| crystal | space group | case | method | mean atomic volume [A^3/atom] | experiment |
|---|---|---|---|---|---|
| monoclinic Se | C2/c, #15 | +0.5% equibiaxial strain in (001) | rev-vdW-DF2 | 28.7 | unstrained Se (P21/c): volume 30.13 Å³/atom (diffraction) |
| orthorhombic Al$_5$Sr$_4$Si | Amm2, #38 | - | SevenNet-0 (machine-learned potential) | 29.5 | - |
| orthorhombic C$_2$N$_2$Se | Cmce, #64 | - | rVV10 | 20.3 | C2N2Se (Pbca): volume 20.38 Å³/atom (diffraction) |
| tetragonal CdPb$_6$S$_7$ | I4/mmm, #139 | +0.5% equibiaxial strain in (001) | PET-OMAD-S (machine-learned potential) | 25.2 | - |
| tetragonal Bi$_2$Cr$_2$Ra | I4/mmm, #139 | - | GGA-PBEsol | 28.1 | - |
| monoclinic Nb$_2$Ag$_2$SeS$_5$ | Cm, #8 | - | SevenNet-0 (machine-learned potential) | 19.4 | - |
| cubic SnK$_2$Cl$_6$ | Fm$\bar{3}$m, #225 | -1% equibiaxial strain in (001) | DFT-LDA | 24.8 | unstrained SnK2Cl6 (Fm-3m): volume 27.45 Å³/atom (diffraction) |
| monoclinic TiPt | C2/m, #12 | - | PET-OMAD-S (machine-learned potential) | 15.3 | TiPt (Pm-3m): volume 16.26 Å³/atom (diffraction) |
| trigonal SnAl$_2$SrBa$_2$O$_9$ | P$\bar{3}$m1, #164 | +2.25% equibiaxial strain in (0001) | r²SCAN | 12.8 | - |
| tetragonal Au$_3$Mn$_2$ | I4/mmm, #139 | +3% equibiaxial strain in (001) | MACE-MPA-0 (machine-learned potential) | 17.5 | - |
| Ta2WB6 | R-3m | +2% uniaxial strain along [11-20] | r²SCAN | 9.1 | - |
| Au4Sc4TeSe7 | Pm | - | GGA-PBEsol | 25.6 | - |